Calculations on YSiF₇ (space group Pmmn, orthorhombic) with r2SCAN+rVV10 yield a density ρ of 4.18 g/cm³, an energy above the convex hull of competing phases of 124 meV per atom and an E_coh per atom of 5.53 eV per atom.
As measured, SiO2 (P3121) has a volume of 12.58 Å³/atom (diffraction). Calculations on SiO2 (space group P2) with r2SCAN+rVV10 yield a volume of 16.7 Å³ per atom.
Calculations on Ba₂AlIO₆ (space group Fm3̄m, cubic) with r2SCAN yield a bulk elastic modulus of 151 GPa.
Calculations on Ag₂CdGeO₄ (space group Pc, monoclinic) with r2SCAN yield a ΔEf of -1.04 eV per atom.
With r2SCAN, we obtain for NaSr3Nb6W3Te3O36 (space group P-3m1) a shear elastic modulus of 82 GPa and a Young's modulus of 185 GPa.
With r2SCAN, we obtain for Hf₂VN₄ (space group Fd3̄m, cubic) a bulk elastic modulus of 240 GPa.
With r2SCAN, we obtain for W₄Zn₃ (space group P321, trigonal) a volume of 15.3 Å³ per atom.
With r2SCAN, we obtain for LaCrCoSi2 (space group P4/nmm) a shear elastic modulus of 69 GPa and a Young's modulus of 169 GPa.